First-principles data

crystal; space group; case; functional; remark; result; experimental value
orthorhombic ZrNb₂Si₆; No. 21; -; WC; -; formation energy from the elements -0.62 eV atom⁻¹; -
hexagonal GeSiC₂; No. 187; -0.5% axial strain in the [112̄0] direction; r²SCAN+D3(BJ); without LO-TO splitting; highest Γ-point phonon frequency 946 cm^-1; -
monoclinic W₂V₂Si₃Ge; No. 6; -; DFT-PBEsol; without LO-TO splitting; highest Γ-point phonon frequency 439 cm^-1; -
monoclinic IrPt₂; No. 12; -; HISS; -; volume per atom 14.6 Å3/atom; -
ZrRu2Si; Fm-3m; at 6 GPa; DFT-r2SCAN; -; "lattice constant a 6.131 Å; crystallographic density Dx 9.264 g/cm³; avg. NN distance rNN 2.655 Å; shortest Ru–X distance (X in the first shell) 2.655 Å; longest Ru–neighbour distance in the first coordination sphere 2.655 Å; relative volume change -2.366 %"; -
tetragonal Zr₂VIn; No. 123; in the Zr₂TaIn lattice; DFT-r2SCAN; doubtful; "free-carrier plasma energy averaged over all directions 3.094 eV; basal-plane Drude plasma energy ħω_p 3.342 eV; Drude plasma frequency for light polarized along c 2.526 eV; orientation-averaged ρλ product 20.38 10⁻¹⁶ Ω m²; bulk resistivity × MFP, basal plane 17.65 10⁻¹⁶ Ω m²; (ρλ)_c 29.51 10⁻¹⁶ Ω m²"; -
orthorhombic BeCd₂O₃; No. 44; under biaxial strain of -2.4% in the (001) plane, other dimensions fixed; DFT-r2SCAN; -; calculated direct band gap 0.970 eV; -
MgLaCu2Zn2; P-3m1; -; DFT-r2SCAN; -; lowest zone-centre optic mode frequency (negative when imaginary) 61.84 cm^-1; -
trigonal ZrTiSnS₆; No. 156; -; r²SCAN+D3(BJ); -; formation energy from the elements -1.33 eV atom⁻¹; -
cubic TlZnF₃; No. 221; -; DFT-r2SCAN; -; calculated band gap 4.39 eV; -
monoclinic SbAsTe₃; No. 8; -; rVV10; -; lowest zone-centre optic mode frequency (negative when imaginary) 32.67 cm^-1; -
HfRuCoGa; F-43m; -; MACE-MPA-0 (machine-learned potential); -; volume per atom 14.6 Å3/atom; -
PtSeO4; I-4; -; DFT-PBEsol; -; volume per atom 13.6 Å3/atom; -
Rb2ZnCl4; I4/mmm; -; rSCAN; -; me* 0.53 m_0; -
cubic BAs; No. 216; +2.25% shear, axes [110] and [001]; PBEsol+SOC; -; calculated band gap 0.94 eV; unstrained BAs (zincblende, F-43m): band gap = 1.83 eV (single crystal, UV-Vis transmission)
tetragonal Ba₂BeN₂; No. 139; +1.5% axial strain along [100] at fixed cross-section; DFT-HSE06; -; calculated band gap 1.59 eV; -